First-principles data

Calculations on Fe1 La4 Sb9 in C2/m, #12 with DFT (PBE) yield a maximum atom-resolved spin moment of 2.610 Bohr magnetons.

When BiFeO3 (R3c) at ambient pressure is measured, the volume is 12.47 Å³/atom (295 K, diffraction). Calculations on rhombohedral BiFeO₃ (under 20 GPa) with PET-OMat-S (machine-learned potential) yield a mean atomic volume of 11 Å^3/atom.

With rSCAN, we obtain for ordered Sn₀.₅Ge₀.₁₂₅Si₀.₃₇₅ in Pmm2, #25 (-2.4% isotropic strain within the (010) plane) a calculated band-gap energy of 0.0 eV.

Measurements on unstrained SiO2 (P3221) find a volume of 12.58 Å³/atom (298 K, diffraction). Calculations on low quartz (SiO₂) (-3% isotropic strain within the (0001) plane) with revPBE yield a mean atomic volume of 13 Å^3/atom.

With GW (G0W0 from PBE), we obtain for I1 Mg1 Sc1 Se2 in I-4m2, #119 (under 6 GPa) a calculated band-gap energy of 3.2 eV.

With DFT (PBE), we obtain for Cd2 Pb3 S3 Se2 in R3m, #160 an a-axis lattice constant of 4.158 angstrom, a lattice parameter c of 51.11 angstrom, a volumetric mass density of 7.165 g/cm3 and a mean distance to the closest neighbouring atom of 2.907 angstrom.

Calculations on Cr1 F6 In1 Tl2 in Fm-3m, #225 with PBE+U yield a mean atomic volume of 19 Å^3/atom.

With DFT (PBE), we obtain for Ag1 S4 Sc2 in I4/mmm, #139 a mean atomic volume of 22 Å^3/atom.